{"formula": "NaTiHg", "sg": "Pmmn", "xc": "r2SCAN", "E_form [eV atom⁻¹]": -0.1}
{"formula": "Ni₃P₂", "sg": "I4/mmm", "case": "spin-unpolarized", "xc": "r2SCAN+rVV10", "mean atomic volume [Å^3/atom]": 13}
{"formula": "CaTi₂O₄", "sg": "Cmcm", "observed": "volume 10.87 Å³/atom (diffraction)", "xc": "r2SCAN+U", "mean atomic volume [Å^3/atom]": 11}
{"formula": "Ag₂ScCl₇", "sg": "C2/m", "xc": "r2SCAN+rVV10", "E_form [eV atom⁻¹]": -1.3}
{"formula": "Nd2TiVO6", "sg": "I4/m", "xc": "r2SCAN", "E_form [eV atom⁻¹]": -3.4}
{"formula": "GdAl₂₂O₃₄", "sg": "P-1", "xc": "r2SCAN", "ρ [g cm⁻³]": 3.53, "E_compound − E_competing phases [meV atom⁻¹]": 62, "cohesive energy [eV atom⁻¹]": 6.40}
{"formula": "MgBe12C5N2", "sg": "R-3m", "xc": "HSE06", "computed E_g^dir [eV]": 4.40}
{"formula": "TiMoFe4", "sg": "F-43m", "case": "(111) surface", "xc": "r2SCAN", "surface energy per unit area [J/m2]": 2.6}
{"formula": "YCoHfN3", "sg": "C2/m", "xc": "r2SCAN", "maximum on-site magnetic moment [μB]": 2.10, "magnetic polarization J [T]": 0.49}
{"formula": "Sn(OH)Br", "sg": "P2₁/c", "xc": "r2SCAN+rVV10", "computed VBM–CBM gap [eV]": 3.1}
{"formula": "zinc blende SnC", "xc": "r2SCAN", "ρ [g cm⁻³]": 6.75, "cohesive energy [eV atom⁻¹]": 4.68}
{"formula": "Ba₁₀Ni₅O₁₇", "sg": "C2/m", "xc": "r2SCAN", "remark": "the magnetic order is undecided", "net spin moment [μB per atom]": 0.2}
{"formula": "BaZnTi₂N₄", "sg": "R3", "xc": "r2SCAN", "net spin moment [μB per atom]": 0.0}
{"formula": "CoIr2S5", "sg": "P21/m", "xc": "HSE06+D3", "computed E_g^dir [eV]": 2.11, "ρ [g cm⁻³]": 7.29}
{"formula": "Tl₂TeO₆", "sg": "P321", "xc": "r2SCAN+rVV10", "compression modulus [GPa]": 139}
{"formula": "Li₃YMn₂Zr₂N₆", "sg": "Cm", "xc": "r2SCAN", "max. AM spin splitting [eV]": 0.35, "average AM spin splitting [eV]": 0.092, "E(lowest non-altermagnetic order) − E(lowest altermagnetic order) [meV per magnetic atom]": 15.1}
{"formula": "Tl₃In₂O₅(OH)₅", "sg": "Pnma", "xc": "r2SCAN+rVV10", "net spin moment [μB per atom]": 0.0}
{"formula": "Ca₃SeF₄", "sg": "R-3m", "xc": "r2SCAN", "compression modulus [GPa]": 73}
{"formula": "CaV₂O₆", "sg": "Cmce", "xc": "HSE06", "computed E_g^dir [eV]": 4.54}
{"formula": "Li₆Ti₄Te₉", "sg": "P-3m1", "xc": "r2SCAN", "ρ [g cm⁻³]": 4.67, "E_compound − E_competing phases [meV atom⁻¹]": 92, "cohesive energy [eV atom⁻¹]": 3.49}
{"formula": "Al₂TiO₄", "sg": "Fd-3m", "xc": "r2SCAN+U", "mean atomic volume [Å^3/atom]": 10}
{"formula": "La₂CoTiAsN₃", "sg": "P4/nmm", "xc": "r2SCAN", "ρ [g cm⁻³]": 6.69, "E_compound − E_competing phases [meV atom⁻¹]": -98, "cohesive energy [eV atom⁻¹]": 5.79, "density of states at the Fermi level [per eV per atom]": 0.14}
{"formula": "Ba₄SnC₃", "sg": "C2/m", "xc": "AFQMC on cohesion (with the RPA's size correction)", "E_coh (AFQMC) [eV atom⁻¹]": 4.47, "correlation fraction of the cohesive energy (E_coh^corr/E_coh) [%]": 38}
{"formula": "Ge₃MoO₉", "sg": "P1", "xc": "HSE06", "computed E_g^dir [eV]": 4.47}